{"compound": "Tl3WO3F3", "space_group": "R3", "system": "pressure: 4 GPa", "method": "SevenNet-0 (machine-learned potential)", "volume [Å³/atom]": 17.5}
{"compound": "Pd8Sn2Bi", "space_group": "C2/m", "method": "PBEsol", "volume [Å³/atom]": 16.5}
{"compound": "Cs3TaSe4", "space_group": "I-42m", "method": "LDA", "volume [Å³/atom]": 46.4}
{"compound": "Cu3Pt2Ni", "space_group": "P3m1", "method": "r²SCAN", "volume [Å³/atom]": 13.0}
{"compound": "LiHfRhSn", "space_group": "F-43m", "method": "PBEsol", "volume [Å³/atom]": 16.1}
{"compound": "TaW7", "space_group": "C2/m", "method": "HSE06", "volume [Å³/atom]": 16.0}
{"compound": "Ca2WTiO6", "space_group": "C2/m", "method": "HISS", "volume [Å³/atom]": 11.4}
{"compound": "MnNbO3", "space_group": "R-3c", "method": "r²SCAN", "volume [Å³/atom]": 11.6}
{"compound": "NaLaHf2O6", "space_group": "R3", "method": "SevenNet-0+D3(BJ) (machine-learned potential)", "volume [Å³/atom]": 13.2}
{"compound": "Au8In2SnPbSb4", "space_group": "Cmmm", "method": "SG4", "volume [Å³/atom]": 22.6}
{"compound": "zinc(II) selenide", "space_group": "R3m", "method": "PET-OMat-S (machine-learned potential)", "volume [Å³/atom]": 23.6, "measured": "ZnSe (F-43m): volume = 22.55 Å³/atom (diffraction)"}
{"compound": "Ni2V2Si3Ge", "space_group": "P4mm", "method": "r²SCAN", "volume [Å³/atom]": 12.2}
{"compound": "C7H8N4S", "space_group": "P21", "system": "pressure: 2 GPa", "method": "HSE06+D3", "volume [Å³/atom]": 8.8, "measured": "C7H8N4S (P21) at ambient pressure: volume = 10.49 Å³/atom (296 K, diffraction)"}
{"compound": "SrAu2GeO4", "space_group": "I222", "system": "-3% uniaxial strain along [010]", "method": "PET-MAD-S 1.6 (machine-learned potential)", "volume [Å³/atom]": 16.5}
{"compound": "Sr3CdO4", "space_group": "Pm-3m", "method": "PBEsol", "volume [Å³/atom]": 15.9}
{"compound": "wurtzite mercuric telluride", "method": "PET-OMat-S (machine-learned potential)", "volume [Å³/atom]": 37.0, "measured": "HgTe (F-43m): volume = 33.85 Å³/atom (diffraction)"}
{"compound": "Hf3NiN", "space_group": "Cmcm", "method": "HSE06", "volume [Å³/atom]": 15.6}
{"compound": "Na2UF8", "space_group": "I4/mmm", "method": "r²SCAN", "volume [Å³/atom]": 14.4}
{"compound": "CuGa4AlTe8", "space_group": "P-42m", "system": "under uniaxial strain of -1.5% in the [001] direction", "method": "HSE06", "volume [Å³/atom]": 30.2}
{"compound": "Sr3HfSnO7", "space_group": "I4mm", "method": "PBEsol", "volume [Å³/atom]": 14.3}
{"compound": "Na3Sc3Ga2N6", "space_group": "P-6", "method": "PBEsol", "volume [Å³/atom]": 13.2}
{"compound": "FePd", "space_group": "Pm-3m", "method": "PBEsol", "remark": "not the ground state", "volume [Å³/atom]": 13.5}
{"compound": "BaCo2Cl6", "space_group": "P-31m", "method": "r²SCAN", "volume [Å³/atom]": 25.7}
{"compound": "Re2IrNi3Ga2", "space_group": "P-4m2", "method": "SevenNet-l3i5 (machine-learned potential)", "remark": "doubtful: it relaxed to a cell whose proportions differ from the given one's by over 8%", "volume [Å³/atom]": 13.2}
{"compound": "C2H6Cl5TaS", "space_group": "Cmc21", "method": "SevenNet-0+D3(BJ) (machine-learned potential)", "volume [Å³/atom]": 17.3}
{"compound": "La2AlLuO6", "space_group": "Pm", "system": "under uniaxial strain of +1% in the [001] direction", "method": "PBEsol", "volume [Å³/atom]": 16.3}
{"compound": "C8H8I4", "space_group": "P21/c", "method": "r2SCAN+rVV10+SOC", "volume [Å³/atom]": 15.1}
{"compound": "NbOBrI2", "space_group": "C2/m", "system": "pressure: 1 GPa", "method": "HSE06+D3", "volume [Å³/atom]": 28.4}
{"compound": "TaPt6Ga", "space_group": "P4/mmm", "method": "MACE-MPA-0 (machine-learned potential)", "volume [Å³/atom]": 15.6}
{"compound": "titania", "space_group": "P6222", "method": "PBEsol", "volume [Å³/atom]": 19.6, "measured": "TiO2 (P42/mnm): volume = 10.39 Å³/atom (300 K, diffraction)"}
{"compound": "15R-zinc sulphide", "method": "PBEsol", "volume [Å³/atom]": 19.2, "measured": "volume = 19.85 Å³/atom (15-layer polytype, diffraction)"}
{"compound": "LaZn5", "space_group": "F-43m", "method": "PET-OMAD-S (machine-learned potential)", "volume [Å³/atom]": 17.9, "measured": "LaZn5 (P6/mmm): volume = 18.36 Å³/atom (296 K, diffraction)"}